- Pb$_4$Mg$_2$Se$_5$Te (P$\bar{3}$m1), +1.2% biaxial strain in the (11-20) plane: GGA-PBEsol (remark: doubtful: the gap is so narrow that the bands may be inverted) m$_e$* 0.22 m0
- InSbP$_2$O$_8$ (C2/m): mBJ m$_e$* 0.84 m0
- BaScAgSe$_3$ (P2$_1$/m), +1.6% biaxial strain in the (001) plane: WC m$_e$* 0.56 m0
- Cs3RbOCl2 (Immm): AM05 m$_e$* 0.41 m0
- RbLiCuAs (P21/m), +3% biaxial strain in the (001) plane: GLLB-SC m$_e$* 0.43 m0
- Na$_2$H$_4$InO$_4$Cl (P4/nmm): SCAN m$_e$* 0.47 m0
- CsKCa$_2$As$_2$ (P4mm): GGA-PBEsol m$_e$* 0.23 m0
- Cd$_4$AtI$_7$ (Cm): HSE12 (remark: doubtful) m$_e$* 0.42 m0
- SrMg$_2$Sb$_2$O$_8$ (R$\bar{3}$): mBEEF m$_e$* 0.42 m0
- InGa2AlSb4 (Ama2): r²SCAN (remark: doubtful: the gap is so narrow that the bands may be inverted) m$_e$* 0.04 m0
- SrTiO3 (Amm2): HSE m$_e$* 0.62 m0; vs measured: SrTiO3 (Pm-3m): electron mass = 1.5 mₑ (a cyclotron mass, at a low temperature, by quantum oscillations, on electron-doped single crystals)
- α-sodium cobalt oxide, +1% uniaxial strain along [1-100]: LDA (remark: doubtful) m$_e$* 1.06 m0
- C$_{22}$H$_{18}$B$_2$ (P2$_1$/c), at 8 GPa: HSE06+D3 m$_e$* 1.21 m0
- CdGa$_4$As$_4$Se (R3m): GGA-PBEsol (remark: doubtful: the gap is so narrow that the bands may be inverted) m$_e$* 0.02 m0
- C$_8$H$_{18}$N$_2$S$_4$ (C2/m): HSE06+D3(BJ) m$_e$* 1.45 m0
- Sr$_3$In$_2$O$_5$Se (P4/mmm): r²SCAN m$_e$* 0.23 m0
- MgCu2SiS4 (Pmn21), -0.75% biaxial strain in the (100) plane: GGA-PBEsol m$_e$* 0.25 m0
- Mg$_3$TeSe$_2$ (Immm), -1% biaxial strain in the (010) plane: WC m$_e$* 0.26 m0
- Cu2MnCl4 (I-4): GGA-PBEsol m$_e$* 2.28 m0
- MgIn$_2$HfO$_6$ (R$\bar{3}$), -1.5% uniaxial strain along [1-100], other dimensions held: GGA-PBEsol m$_e$* 0.33 m0
- magnesium tetraboride (Pnma), +2.4% biaxial strain in the (100) plane: SCAN+rVV10 m$_e$* 0.43 m0
- SnGeS$_2$Se$_2$ (Cm): rev-vdW-DF2 (remark: doubtful) m$_e$* 0.32 m0
- SnGeSi$_4$N$_8$ (Pm), -1% uniaxial strain along [100]: GGA-PBEsol m$_e$* 0.43 m0
- Ba3MgTa2O9 (P-3m1), at 6 GPa: r²SCAN m$_e$* 0.70 m0